DFT results

## monoclinic GaTa (space group P2$_{1}$/m, no. 11)
optPBE-vdW results
V/N: 16.6 Å^3/atom

## orthorhombic Sn$_{3}$PbSe$_{3}$S (space group Amm2, no. 38)
SOGGA11 results
V/N: 25.7 Å^3/atom

## rhombohedral Ga$_{3}$InSb$_{2}$As$_{2}$ (space group R3m, no. 160)
WC results
V/N: 27.6 Å^3/atom

## Cs3RbBr4 (space group Cmmm), +3% uniaxial strain along [001]
DFT-PBEsol results
V/N: 45.3 Å^3/atom

## tetragonal Ru$_{3}$Nb$_{2}$Ti (space group P4/mmm, no. 123)
PET-OMat-S (machine-learned potential) results
V/N: 15.6 Å^3/atom

## ilmenite-type NaNbO3 (space group R-3), -1% biaxial strain in the (0001) plane
DFT-PBEsol results
V/N: 12.6 Å^3/atom
expt.: unstrained NaNbO3 (R-3): volume = 12.83 Å³/atom (diffraction)

## orthorhombic MgCu$_{2}$SiSe$_{2}$Te$_{2}$ (space group Fmm2, no. 42)
DFT-HSE06 results
V/N: 25.0 Å^3/atom

## Ca4Cl5F3 (space group Pm)
DFT-PBEsol results
V/N: 19.2 Å^3/atom

## triclinic NO$_{2}$ (space group P-1, no. 2), external pressure of 2 GPa
DFT (LDA) results
V/N: 10.2 Å^3/atom
expt.: NO2 (P21/c) at ambient pressure: volume = 13.54 Å³/atom (228 K, diffraction)

## trigonal W$_{2}$NbTa$_{3}$C$_{3}$ (space group P3m1, no. 156)
HISS results
V/N: 13.1 Å^3/atom

## cubic AlTi$_{7}$N$_{2}$ (space group Fm-3m, no. 225)
SevenNet-0 (machine-learned potential) results
V/N: 14.5 Å^3/atom

## tetragonal Sc$_{2}$Sr$_{3}$O$_{6}$ (space group I4/mmm, no. 139), ε$_{biax}$ = -2.4% in the (001) plane
DFT-PBEsol results
V/N: 14.3 Å^3/atom